First-principles data

C4Fe3Ru [#146] / PET-OMat-S (machine-learned potential) / Voigt–Reuss–Hill shear modulus 116.0 GPa / polycrystalline Young's modulus (Hill) 291.8 GPa / elastic constant C11 388.6 GPa / elastic constant C12 117.1 GPa / elastic constant C13 77.98 GPa / elastic constant C33 481.9 GPa
MgTiCo6C2 [P4/mmm], -1% uniaxial strain along [100] / r2SCAN meta-GGA / calculated band gap 0.00 eV
HAlO2 [Pmn21] / HSE06@PBE / calculated direct gap Eg,dir 7.524 eV
RuCoNiSi6 [P3m1], +1% biaxial strain in the (0001) plane / DFT (PBEsol) / average volume per atom 13.5 A^3/atom
CuF4Sb [#65] / PW91 (remark: doubtful) / density of states N(E) averaged over approximately EF ± 0.2 eV 0.441 states/eV per atom
cubic O3PbZr [#221] / r2SCAN meta-GGA (remark: without LO-TO splitting) / highest optical phonon frequency at Γ 546 cm-1
rock-salt CHf [#225], +1% biaxial strain in the (001) plane, other dimensions held / DFT (PBEsol) (remark: without LO-TO splitting) / highest optical phonon frequency at Γ 453 cm-1
As2S2Se, sheet, -1% biaxial strain in its plane / DFT (PBE) / ionization potential 5.66 eV
2H-SZn / DFT (PBEsol) / static dielectric constant ε0 8.9; vs experiment: SZn (sphalerite, F-43m): static permittivity 8
AlO4Ta [#119], -3% biaxial strain in the (001) plane, other dimensions held / DFT (PBE) / nearest-neighbor distance averaged over all atoms 1.909 angstrom / shortest O–neighbor distance in the first coordination shell 1.900 angstrom / maximum first-shell O–neighbour separation r_max 2.016 angstrom
B2Ho [#191], -1% biaxial strain in the (0001) plane / MACE-MPA-0 (machine-learned potential) / E_strained − E_unstrained 3.069 meV atom⁻¹ / mean biaxial stress (tension positive) -4.264 GPa
ordered Sn0.5Si0.5O2 [#166], at 2 GPa / rigid-ion Morse (force field) / average volume per atom 22.1 A^3/atom
ordered PbHf0.5Ti0.5Se3 [#25] / r2SCAN meta-GGA (remark: doubtful) / electron effective mass m* 0.88 m_0
Ge6TiVW [#3], +2.4% uniaxial strain along [010] / RPBE / density of states N(E) averaged over approximately EF ± 0.2 eV 0.507 states/eV per atom / E_strained − E_unstrained 8.283 meV atom⁻¹ / longitudinal stress in uniaxial tension (+) or compression (−) 6.919 GPa
rhombohedral LaGaO3 [R-3c], +1.5% uniaxial strain along [0001] / DFT (PBE) / cell parameter a 5.577 angstrom / lattice parameter c 13.66 angstrom / crystallographic density Dx 6.948 g cm⁻³ / nearest-neighbor distance averaged over all atoms 2.088 angstrom / shortest La–neighbor distance in the first coordination shell 2.408 angstrom / maximum first-shell La–neighbour separation r_max 2.408 angstrom; vs experiment: unstrained LaGaO3 (R-3c): a = 5.543, c = 13.433 Å (diffraction); unstrained LaGaO3 (perovskite, Pnma): density 7.208 g/cm³ (from unit-cell volume)
Cu2CrP2O8 [P-1] / PBE+U / cell parameter a 5.108 angstrom / cell length b 5.699 angstrom / lattice parameter c 6.225 angstrom
ZrZn3 [Pm-3m] / DFT (PBEsol) / elastic constant C44 78.59 GPa / Poisson's ratio from the Hill-averaged bulk and shear moduli 0.295 / aggregate compressional wave velocity VP 4.911 km/s / transverse sound velocity vt of the polycrystalline aggregate 2.648 km/s / θD from elastic constants 348.6 K
As2GaTl [#123], on the lattice of TlInAs2 / DFT (PBE) / calculated band gap 0.00 eV
Cd4SnSiO8 [F-43m] / DFT (PBE) / Voigt–Reuss–Hill shear modulus 35.45 GPa / polycrystalline Young's modulus (Hill) 97.56 GPa / elastic constant C11 172.3 GPa / elastic constant C12 111.0 GPa / elastic constant C44 39.02 GPa
Co3PdTe4 [#10] / DFT (PBE) (remark: doubtful) / shortest Pd–neighbor distance in the first coordination shell 2.709 angstrom / maximum first-shell Pd–neighbour separation r_max 2.801 angstrom
InGaAl2Se6 [R3] / WC / average volume per atom 22.3 A^3/atom
ordered Sc0.5Al0.5YN2 [#65] / r2SCAN meta-GGA / lowest ω_opt(Γ) (< 0 if imaginary) -215.2 cm-1
ordered CaHf0.5Zr0.5O3 [#123] / DFT (PBE) / crystallographic density Dx 5.295 g cm⁻³ / nearest-neighbor distance averaged over all atoms 2.226 angstrom / cell parameter a 5.826 angstrom / lattice parameter c 4.119 angstrom / mean bond length between the Ca site and its 12 nearest neighbours 2.913 angstrom
AgRbSe [#216] / SevenNet-l3i5 (machine-learned potential) (remark: without LO-TO splitting) / highest optical phonon frequency at Γ 135 cm-1